VRh₂Ir (Ama2) was studied in r2SCAN+D3(BJ)-ATM+SOC, where its near-Fermi-level density of states (DOS, window half-width ≈ 0.2 eV) equals 0.523 states/eV per atom. Within HSE, Ge₃C (R-3m) (+0.8% isotropic strain within the (0001) plane) is found to have a near-Fermi-level density of states (DOS, window half-width ≈ 0.2 eV) of 0.059 states/eV per atom, a strain energy of 1.539 meV atom⁻¹ and a mean in-plane stress σ_∥ (positive = tensile) of 1.763 GPa. Pt₂AgAu (P2/m) was studied in LDA, where its incompressibility equals 231 GPa. Within r²SCAN, Pb₆HgSe₃Te₄ (R3m) is found to have a formation energy of -0.35 eV/atom. Within LDA, PbZnSSe (P63mc) (at 1 GPa) is found to have a softest optical mode frequency at q = 0 (negative if unstable) of 20.33 cm⁻¹. When unstrained GaTaO4 (P2/c) is measured, the band gap is 4.61 eV (powder, diffuse reflectance). Within HSE, GaTaO₄ (Cmmm) (under uniaxial strain of +3% in the [010] direction, other dimensions fixed) is found to have a computed E_g of 3.71 eV. PtSSe (C2/m) (-1.2% biaxial strain in the (100) plane) was studied in rVV10, where its atomic volume equals 21.8 Å³ per atom. ZrTiV2N4 (Pmmm) was studied in SevenNet-l3i5 (machine-learned potential), where its atomic volume equals 10.1 Å³ per atom.